Computed values

formula	space group	system	method	remark	result	experiment
Mn<sub>2</sub>Hf	P6<sub>3</sub>/mmc	+2% biaxial strain in the (11-20) plane, other dimensions held	LDA	-	N(E) within ~0.4 eV of E<sub>F</sub> 1.323 states/eV per atom; strain-induced change in total energy 15.99 meV/atom; half-trace of the in-plane stress tensor (compression negative) 9.371 GPa	-
Pd<sub>3</sub>PbTe<sub>4</sub>	Pmmm	-	PBEsol	-	N(E) within ~0.2 eV of E<sub>F</sub> 0.344 states/eV per atom	-
CrS2	-	sheet	LDA	-	IP 6.1 eV	-
SnO<sub>2</sub> (tin dioxide)	P4<sub>2</sub>/nmc	-	WC	-	V/N 12 Å^3/atom	SnO2 (P42/mnm): volume = 11.92 Å³/atom (diffraction)
WMo	Cmmm	-1% biaxial strain in the (010) plane	PET-OMat-S (machine-learned potential)	-	strain-induced change in total energy 4.720 meV/atom; half-trace of the in-plane stress tensor (compression negative) -4.836 GPa	-
PdRuMn<sub>6</sub>	P-6m2	-	PBEsol	-	N(E) within ~0.2 eV of E<sub>F</sub> 1.091 states/eV per atom	-
ZnMnCd<sub>2</sub>Te<sub>4</sub>	Cm	+1% uniaxial strain along [100]	PBEsol	-	V/N 32 Å^3/atom	-
Al<sub>3</sub>GaP<sub>2</sub>Sb<sub>2</sub>	P-4m2	+1% biaxial strain in the (001) plane	PBE0	-	computed E<sub>g</sub> (direct) 2.166 eV	-
SrCaRu2O6	Imm2	+1.5% uniaxial strain along [100]	vdW-DF-C09	-	N(E) within ~0.2 eV of E<sub>F</sub> 0.591 states/eV per atom; spin polarization near the Fermi level -17.35 %; highest spin moment of any atom 1.163 Bohr magnetons	-
AgSrAs	P6<sub>3</sub>/mmc	-	LAK	-	computed E<sub>g</sub> (direct) 0.412 eV	-
Sn<sub>3</sub>C<sub>5</sub>	P-43m	-	LDA	-	V/N 12 Å^3/atom	-
Ni<sub>2</sub>Ti<sub>2</sub>GeSi<sub>3</sub>	Pm	+1% uniaxial strain along [100]	PBE	-	V/N 14 Å^3/atom	-
Cd2STe	P-4m2	-	WC	-	min. optical phonon freq. at Γ (imag. as negative) 39.06 cm^-1	-
GaBP<sub>2</sub>	R3m	+0.8% biaxial strain in the (0001) plane	PET-OMat-S (machine-learned potential)	-	min. optical phonon freq. at Γ (imag. as negative) 128.1 cm^-1	-
NiMnFe<sub>2</sub>	P2/m	-	MACE-MPA-0 (machine-learned potential)	not the ground state	E<sub>f</sub> 0.0 eV/atom	-
ZnCdGe<sub>2</sub>O<sub>6</sub>	R3	on the lattice of CdZnHf2O6	PBEsol	-	mean nearest-neighbor separation 1.987 angstrom; ⟨d⟩ from the Ge site to its 6 NNs 1.996 angstrom	-
SnCuO<sub>2</sub>	P4mm	-	PBE+D3(BJ)	doubtful	V/N 16 Å^3/atom	-
TaTiC<sub>2</sub>	R-3m	-	PBE	-	V/N 11 Å^3/atom	-
GeMoSi	P-62m	at 3 GPa	PBEsol	-	unit-cell edge length a 6.802 angstrom; cell length c 3.299 angstrom; ρ<sub>calc</sub> 7.412 g/cm3; mean nearest-neighbor separation 2.523 angstrom; ⟨d⟩ from the Ge site to its 13 NNs 2.852 angstrom	-
AlCrTiC	P6<sub>3</sub>mc	-	PBEsol	-	unit-cell edge length a 2.915 angstrom; cell length c 13.09 angstrom; ρ<sub>calc</sub> 4.785 g/cm3; mean nearest-neighbor separation 2.160 angstrom	-
NiPdRhFe	Pmmm	-	PBE	-	N(E) within ~0.2 eV of E<sub>F</sub> 0.771 states/eV per atom; mean Fermi speed 3.610 10⁵ m/s; spin polarization near the Fermi level -18.02 %; highest spin moment of any atom 3.110 Bohr magnetons	-
ordered Ge<sub>0.25</sub>Si<sub>0.75</sub>	P-4m2	-3% biaxial strain in the (100) plane	MACE-MPA-0 (machine-learned potential)	-	V/N 20 Å^3/atom	-
A15 V3Ga	Pm-3n	-	r2SCAN	-	N(E) within ~0.2 eV of E<sub>F</sub> 1.706 states/eV per atom	-
NbTiSr<sub>2</sub>O<sub>6</sub>	I4/m	-1.5% biaxial strain in the (001) plane	AM05	-	V/N 12 Å^3/atom	-
titanium dioxide (anatase)	-	-2.4% biaxial strain in the (001) plane	GFN1-xTB (tight binding)	-	computed E<sub>g</sub> (direct) 1.856 eV	unstrained TiO2 (anatase, I41/amd): smallest direct gap = 3.5 eV
CaSO<sub>4</sub> (calcium sulfate)	F-43m	-	PBEsol+U	-	V/N 25 Å^3/atom	CaSO4 (Cmcm): volume = 12.72 Å³/atom (diffraction)
Zn<sub>3</sub>S<sub>2</sub>Se	P-3m1	-	HSEsol	-	computed energy gap 0.0 eV	-
Sc<sub>2</sub>YLaO<sub>6</sub>	P-3m1	on the lattice of LaYAl2O6	LDA	-	mean nearest-neighbor separation 2.006 angstrom; ⟨d⟩ from the Sc site to its 2 NNs 1.921 angstrom	-
Mo2GaC MAX phase	P63/mmc	+2.4% biaxial strain in the (0001) plane	LDA	-	computed energy gap 0.0 eV	unstrained Mo2GaC (P63/mmc): band gap = 0 eV (a metal, no gap)
In<sub>3</sub>PAs<sub>2</sub>	Imm2	-	r2SCAN+rVV10	-	computed energy gap 0.4 eV	In3PAs2 (alloy, F-43m): band gap = 0.7 eV (0 K, transmission edge and photoluminescence)
EuYNi2B8	I4/mmm	-	PBE+U	-	computed E<sub>CBM</sub> − E<sub>VBM</sub> over the mesh k-points only (may exceed the true E<sub>g</sub>, taken as 0 if below 0.1 eV) 0.00 eV	-
W<sub>3</sub>S<sub>5</sub>Se	-	nanosheet, +2.25% uniaxial strain along a shortest lattice vector, other dimensions held	PBEsol	doubtful	electron affinity (EA) 3.8 eV	-